First-principles data

* N1 Si1 Ta1 Zr1 (space group R3m): DFT-LDA (remark: without LO-TO splitting) highest-frequency Γ mode without LO–TO splitting 554 cm⁻¹
* CsCl-type cesium fluoride: GGA-PBEsol (remark: without LO-TO splitting) highest-frequency Γ mode without LO–TO splitting 83 cm⁻¹; vs observed: CsF (Fm-3m): highest zone-centre phonon 127 cm⁻¹ (film, far-infrared transmission)
* In4 S2 Se1 Te1 (space group P3m1): DFT-LDA (remark: without LO-TO splitting) highest-frequency Γ mode without LO–TO splitting 270 cm⁻¹
* Li2ZrN2 (space group P-3m1): SevenNet-l3i5+D3(BJ) (machine-learned potential) (remark: without LO-TO splitting) highest-frequency Γ mode without LO–TO splitting 608 cm⁻¹
* I1 In2 Sb1 (space group P6₃mc), +1% equibiaxial strain in (0001): PBE+D3(BJ) (remark: without LO-TO splitting) highest-frequency Γ mode without LO–TO splitting 177 cm⁻¹
* zinc blende Sn₀.₅Ge₀.₅: GGA-PBEsol (remark: without LO-TO splitting) highest-frequency Γ mode without LO–TO splitting 228 cm⁻¹
* Ga12 Th1 (space group Fm3̄m): PET-OMat-S (machine-learned potential) (remark: without LO-TO splitting) highest-frequency Γ mode without LO–TO splitting 297 cm⁻¹
* R8 Si (space group R-3), +2% biaxial strain in the (0001) plane: SCC-DFTB (tight binding) (remark: without LO-TO splitting) highest-frequency Γ mode without LO–TO splitting 468 cm⁻¹; vs observed: unstrained Si (Fd-3m): highest zone-centre phonon 521 cm⁻¹ (at room temperature, by Raman spectroscopy)
* Ge1 Se6 Sn2, 2D form, isotropic in-plane strain of +1.5%: GGA-PBEsol (remark: without LO-TO splitting) highest-frequency Γ mode without LO–TO splitting 268 cm⁻¹
* SnGe3 (space group P3m1): SevenNet-l3i5 (machine-learned potential) (remark: without LO-TO splitting) highest-frequency Γ mode without LO–TO splitting 219 cm⁻¹
* H1 I1 Ni1 (space group P6₃/mmc): SevenNet-0 (machine-learned potential) (remark: doubtful: it relaxed to a cell whose proportions differ from the given one's by over 8%; without LO-TO splitting) highest-frequency Γ mode without LO–TO splitting 2420 cm⁻¹
* Co2 Ni1 Si6 (space group I4/mmm), (001)-plane biaxial strain: +2.4%, cell clamped out of plane: GGA-PBE (remark: without LO-TO splitting) highest-frequency Γ mode without LO–TO splitting 376 cm⁻¹
* Ge2 Ru2 Th1 (space group I4/mmm), under uniaxial strain of +1.6% in the [110] direction: r²SCAN (remark: without LO-TO splitting) highest-frequency Γ mode without LO–TO splitting 282 cm⁻¹
* Co3 Ga1 N1 (space group Pm3̄m): GGA-PBEsol (remark: without LO-TO splitting) highest-frequency Γ mode without LO–TO splitting 622 cm⁻¹
* SiGe3 (space group P-4m2): SevenNet-l3i5 (machine-learned potential) (remark: without LO-TO splitting) highest-frequency Γ mode without LO–TO splitting 339 cm⁻¹
* Cr1 Ge1 Mn1 P1 (space group P3m1): PET-OMat-S (machine-learned potential) (remark: not the ground state; without LO-TO splitting) highest-frequency Γ mode without LO–TO splitting 411 cm⁻¹
* ZB gallium arsenide: DFT-LDA (remark: without LO-TO splitting) highest-frequency Γ mode without LO–TO splitting 273 cm⁻¹; vs observed: highest zone-centre phonon 268.2 cm⁻¹ (far-infrared ellipsometry)
* rock salt nickel hydride: r²SCAN (remark: without LO-TO splitting) highest-frequency Γ mode without LO–TO splitting 549 cm⁻¹
* rock salt manganese sulfide, lattice fixed to that of CdS: GGA-PBEsol (remark: doubtful; without LO-TO splitting) highest-frequency Γ mode without LO–TO splitting 75 cm⁻¹; vs observed: unstrained MnS (rock salt, Fm-3m): highest zone-centre phonon 185 cm⁻¹ (infrared reflectance)
* Ag1 Au1 Ga4 (space group Pmn2₁): PET-OMAD-S (machine-learned potential) (remark: doubtful: it relaxed to a cell whose proportions differ from the given one's by over 8%; without LO-TO splitting) highest-frequency Γ mode without LO–TO splitting 210 cm⁻¹
* Co2 Ga10 Sc1 Y1 (space group Pmmm): PET-OMat-S (machine-learned potential) (remark: without LO-TO splitting) highest-frequency Γ mode without LO–TO splitting 258 cm⁻¹
* HfSnO4 (space group Cmmm), +3% uniaxial strain along [100], other dimensions held: GGA-PBE (remark: without LO-TO splitting) highest-frequency Γ mode without LO–TO splitting 711 cm⁻¹
* Ca1 Ga1 Ge1 H1 (space group P3m1): GGA-PBEsol (remark: without LO-TO splitting) highest-frequency Γ mode without LO–TO splitting 1187 cm⁻¹
* B1 niobium carbide: optB86b-vdW (remark: without LO-TO splitting) highest-frequency Γ mode without LO–TO splitting 532 cm⁻¹; vs observed: zone-centre TO phonon 17 THz (zone-centre optical mode, TO and LO not distinguished)